First-principles data

With DFT (PBE), we obtain for Sc$_{2}$RuFeO$_{6}$ (scandium ruthenium iron oxide) [Pmm2, orthorhombic] (remark: doubtful) an energy of formation of -1.85 eV/atom.
Calculations on In2AuSb3 [Cm] (Cm order) with LAK (remark: doubtful: it includes the strain energy of another functional's geometry) yield an energy of formation of -0.12 eV/atom.
Calculations on Sc$_{5}$FeN$_{6}$ (scandium iron nitride) [P$\bar{3}$m1, trigonal] with PET-OMat-S (machine-learned potential) yield an energy of formation of -1.60 eV/atom.
With SevenNet-0 (machine-learned potential), we obtain for KMgLuH$_{6}$ (potassium magnesium lutetium hydride) [P3m1, trigonal] (remark: doubtful: it relaxed to a cell whose proportions differ from the given one's by over 8%) an energy of formation of -0.25 eV/atom.
Calculations on Rb$_{2}$MgFeF$_{6}$ (rubidium magnesium iron fluoride) [R$\bar{3}$m, rhombohedral] with PBE+U yield an energy of formation of -3.15 eV/atom.
With r2SCAN meta-GGA, we obtain for PdSn4 [Ccce] an energy of formation of -0.15 eV/atom. Experimentally, it has a formation enthalpy of -135 kJ/mol, or -0.2798 eV/atom.
With PBE+D3(BJ), we obtain for Se$_{2}$TaTe$_{2}$Y [P$\bar{6}$m2, hexagonal] an energy of formation of -0.72 eV/atom.
Calculations on CoGe$_{3}$Ni$_{3}$Si [Pm, monoclinic] with DFT-LDA (remark: doubtful: it includes the strain energy of another functional's geometry) yield an energy of formation of -0.35 eV/atom.
Calculations on a nanosheet of vanadium rhenium sulfide VReS4 with DFT (PBEsol) yield an energy of formation of -0.88 eV/atom.
With SevenNet-l3i5 (machine-learned potential), we obtain for Tl$_{3}$BiSe$_{3}$ (thallium bismuth selenide) [R3m, rhombohedral] an energy of formation of -0.36 eV/atom.
With PBE+D3(BJ), we obtain for TaSnSe$_{4}$ (tantalum tin selenide) [P$\bar{3}$m1, trigonal] an energy of formation of -0.53 eV/atom.
With PBE+D3, we obtain for In$_{2}$GaAlAs$_{4}$ (indium gallium aluminum arsenide) [P$\bar{4}$m2, tetragonal] an energy of formation of -0.31 eV/atom.
Calculations on CdCuW$_{2}$O$_{8}$ (cadmium copper tungsten oxide) [P2, monoclinic] with DFT (PBEsol) yield an energy of formation of -1.72 eV/atom.
Calculations on Zr$_{2}$TaNbN$_{4}$ (zirconium tantalum niobium nitride) [Pmm2, orthorhombic] with r2SCAN+rVV10 yield an energy of formation of -1.67 eV/atom.
Calculations on ScGaN$_{2}$ (scandium gallium nitride) [P3m1, trigonal] with r2SCAN meta-GGA yield an energy of formation of -1.19 eV/atom.
With MACE-MPA-0 (machine-learned potential), we obtain for SrSc$_{2}$TiO$_{6}$ (strontium scandium titanium oxide) [R32, rhombohedral] an energy of formation of -3.22 eV/atom.
With PET-MAD-S 1.6 (machine-learned potential), we obtain for BaAu$_{4}$S$_{6}$ (barium gold sulfide) [R$\bar{3}$m, rhombohedral] an energy of formation of -0.41 eV/atom.
Calculations on TaTiO$_{4}$ (tantalum titanium oxide) [Cmmm, orthorhombic] with DFT (PBEsol) yield an energy of formation of -2.96 eV/atom.
Calculations on TiTaAl2 [P4/mmm] with PET-OMat-S (machine-learned potential) yield an energy of formation of -0.32 eV/atom.
With DFT (PBE), we obtain for Ge$_{3}$O$_{8}$Zr [Cm, monoclinic] an energy of formation of -1.94 eV/atom.
Calculations on Rb$_{5}$Ni$_{2}$FeO$_{6}$ (rubidium nickel iron oxide) [I$\bar{4}$2d, tetragonal] with PBE+U yield an energy of formation of -1.37 eV/atom.
Calculations on the Hf-Ir-Co compound Hf$_{4}$Ir$_{7}$Co [C2/m, monoclinic] with RPBE (remark: doubtful: it includes the strain energy of another functional's geometry) yield an energy of formation of -0.63 eV/atom.
With DFT (PBEsol), we obtain for C$_{3}$Si$_{2}$Ti [P3m1, trigonal] an energy of formation of -0.14 eV/atom.
With PET-OMat-S (machine-learned potential), we obtain for the K-Na-Sn compound KNaSn$_{7}$ [P3m1, trigonal] an energy of formation of -0.12 eV/atom.